First-principles data

compound & space group & system & theory & remark & volume [Å³ per atom] & expt. \\
\hline
PdSn3 & Pmmn & +0.5% biaxial strain parallel to (001) & DFT-PBEsol & - & 22.9 & unstrained PdSn3 (Cmce): volume = 22.45 Å³/atom (diffraction) \\
ZrMnPt2 & Pmmm & -1% biaxial strain in the (001) plane & PET-OMat-S (machine-learned potential) & not the ground state & 15.8 & - \\
Nb11Ta & Cmmm & at a pressure of 3 GPa & DFT (r2SCAN) & - & 17.7 & - \\
Ni2PdPt2Ru & I-4m2 & - & PET-OMat-S (machine-learned potential) & - & 13.7 & - \\
Sr2PbB3P3O15 & C2 & - & DFT-PBEsol & - & 11.7 & - \\
CsCu2P & I41/amd & at 2 GPa & hybrid DFT (HSE06) & - & 29.4 & - \\
As3Ge2Hg2P & P1 & - & DFT-PBEsol & - & 24.4 & - \\
Ge2NiRuSm & I-4m2 & at a pressure of 4.5 GPa & DFT-PBEsol & - & 16.4 & - \\
ordered Ti0.25Zr0.75Pt & Pmmm & - & PET-OMat-S (machine-learned potential) & - & 18.3 & - \\
O6RuSrTe & P312 & - & DFT-PBEsol & - & 14.1 & - \\
H4Rb2Zn & I4/mmm & - & BEEF-vdW & - & 17.3 & - \\
ordered Sn0.2Ge0.2Si0.6 & C2/m & - & DFT (r2SCAN) & - & 23.2 & - \\
CoMn2Pt5 & P3m1 & - & SevenNet-l3i5 (machine-learned potential) & - & 14.2 & - \\
CrN4Ta4W3 & I4mm & +3% biaxial strain parallel to (001) & DFT (r2SCAN) & - & 12.6 & - \\
Cd2Pb4SSe4Te & C2 & - & PET-OMAD-S (machine-learned potential) & - & 26.7 & - \\
Cd2FeHgTe4 & Pmm2 & - & MACE-MPA-0 (machine-learned potential) & - & 34.5 & - \\